{"formula": "alpha-GeSe", "sg": "Pnma", "case": "-0.8% biaxial strain in the (100) plane", "xc": "GW (G₀W₀@PBE)", "calculated smallest direct gap [eV]": 1.055, "experiment": "unstrained GeSe (Pnma): smallest direct gap 1.15 eV (single crystal, room-temperature absorption)"}
{"formula": "cubic FeSi", "sg": "P2_13", "case": "on the lattice of OsSi", "xc": "revPBE", "calculated band gap [eV]": 0.00, "experiment": "unstrained FeSi (cubic B20, P213): band gap 0.07 eV (single crystal, 10 K, infrared reflectivity with Kramers-Kronig analysis)"}
{"formula": "HfRhGe", "sg": "P-62m", "xc": "PET-OMAD-S (machine-learned potential)", "volume [Å³ per atom]": 16.0}
{"formula": "monoclinic HfCdSi2O7", "sg": "C2", "case": "-2.4% biaxial strain in the (100) plane", "xc": "PBEsol", "remark": "doubtful", "energy relative to the unstrained cell [meV/atom]": 9.657}